compound & space group & method & volume [Å³ per atom] & expt. \\
\hline
orthorhombic CoP & - & r2SCAN & 11.3 & volume = 11.66 Å³/atom (diffraction) \\
MgCa$_{2}$Sb$_{2}$ & Pnma & r2SCAN+rVV10 & 29.4 & - \\
Ru$_{2}$NaP$_{2}$ & I4/mmm & r2SCAN+rVV10 & 15.3 & - \\
SnCaO$_{3}$ & Pnma & r2SCAN+rVV10 & 12.3 & volume = 12.42 Å³/atom (diffraction) \\
Co$_{4}$HfMg$_{2}$Si$_{4}$ & I4/mmm & PBEsol & 13.7 & - \\
Ge$_{6}$XeO$_{12}$ & I$\bar{4}$3m & r2SCAN & 18.9 & - \\
Zr4Cu7Al4 & P-43m & r2SCAN & 15.5 & - \\
Re$_{2}$ThB$_{2}$ & Fddd & r2SCAN & 15.5 & - \\
β-Ga$_{2}$O$_{3}$ & - & r2SCAN+rVV10 & 10.4 & volume = 10.44 Å³/atom (273 K, diffraction) \\
Ir$_{2}$CsP$_{2}$ & I4/mmm & r2SCAN+rVV10 & 22.0 & - \\
PbPd$_{6}$Ca & P4/mmm & r2SCAN & 17.0 & - \\
ordered PtI$_{1.5}$Cl$_{0.5}$ & P2$_{1}$ & r2SCAN & 32.9 & - \\
Ru$_{6}$EuLaB$_{4}$ & Pmmm & r2SCAN & 13.4 & - \\
Be$_{2}$Y$_{2}$GeO$_{7}$ & P$\bar{4}$2$_{1}$m & r2SCAN & 10.9 & volume = 10.94 Å³/atom (diffraction) \\
Pt2ZnSi & P63/mmc & r2SCAN & 15.4 & - \\
BaPd2P2 & P4/mmm & r2SCAN & 20.9 & - \\
Re$_{2}$VSi$_{2}$ & P4/mmm & r2SCAN & 13.3 & - \\
YAsO$_{3}$ & P$\bar{1}$ & r2SCAN+rVV10 & 14.8 & - \\
TlOF & P$\bar{4}$3m & r2SCAN & 13.5 & - \\
Ag$_{2}$BaS$_{2}$ & I4$_{1}$/amd & r2SCAN & 26.8 & Ag2BaS2 (P-3m1): volume = 23.97 Å³/atom (diffraction) \\
Zn$_{2}$CuTeI$_{3}$ & Pmm2 & HSE06+D3 & 30.4 & - \\
ZrIr4Pt2Al3 & P4/mmm & r2SCAN & 14.5 & - \\
LiAgF6 & R-3 & r2SCAN+rVV10 & 11.4 & - \\
OsWB$_{4}$ & P$\bar{6}$m2 & r2SCAN & 9.2 & - \\